First-principles data

CeFe₄Sb₁₂ skutterudite was studied in r2SCAN, where its volume equals 22 Å³ per atom. Within PBE, H3B7O9 in C2 is found to have a volume of 26 Å³ per atom. Within r2SCAN, CuO (copper monoxide) in P4$_2$/mmc is found to have a volume of 11 Å³ per atom. Experimentally, CuO (C2/c) has a volume of 10.11 Å³/atom (diffraction). MnSbF8 in C2/m was studied in r2SCAN+U+rVV10, where its volume equals 12 Å³ per atom. PrIrAl4Si2 in P4/mmm was studied in PBE, where its volume equals 18 Å³ per atom. Within r2SCAN+U, rhombohedral BiFeO3 in R3c is found to have a volume of 13 Å³ per atom. In the lab, it shows a volume of 12.48 Å³/atom (diffraction). Within r2SCAN, CrVMoO$_6$ in P4$_2$nm is found to have a volume of 10 Å³ per atom. SrOs$_2$O$_6$ in P$\bar{3}$1m was studied in HSE06, where its volume equals 14 Å³ per atom. Hf$_4$Sb$_2$H in I4/mmm was studied in r2SCAN, where its volume equals 19 Å³ per atom. InSeF in P3m1 was studied in r2SCAN+rVV10, where its volume equals 20 Å³ per atom. TiV$_2$Mn in F$\bar{4}$3m was studied in PBE, where its volume equals 13 Å³ per atom. Within PBE, Cs2SrMgBi2 in Pccm is found to have a volume of 45 Å³ per atom.